First-principles data

MACE-MPA-0 (machine-learned potential) run on tetragonal InBi (P4/nmm, #129) finished: V/N = 31.8 Å³ per atom; vs lab value: volume 29.88 Å³/atom (diffraction)
vdW-DF3-opt1 run on tetragonal Mg4Zr5(100) surface (I4/mmm, #139), 4.7 Å film finished: calculated bandgap = 0.00 eV
LDA run on orthorhombic HfGeO4(001) surface (P21212, #18), 11.0 Å film finished: ionisation energy = 4.62 eV
r2SCAN run on monoclinic GaAl3N2As2 (Pm, #6), neutral antisite Al on the Ga sublattice, 32-atom cell, from the pure elements finished: defect formation energy = -1.06 eV
EAM (force field) run on rhombohedral Cu3Al4(11-20) surface (R3m, #160), 6.8 Å film finished: specific surface energy = 1.25 J m-2
r2SCAN run on tetragonal SrMgPt2Zn(100) surface (I-4m2, #119), 8.3 Å film finished: mean NN distance = 2.667 Å, slab thickness between the outermost nuclei = 6.408 Å, separation of the closest pair of atoms = 2.482 Å
rVV10 run on Hf2Ti2SnS10 (C2/m), sheet, 1 layer finished: energy of cleavage = 0.38 J m-2
r2SCAN run on tetragonal NiZnGa (P42/mmc, #131), neutral Ni vacancy, 24-atom cell, from the pure elements finished: defect formation energy = 1.49 eV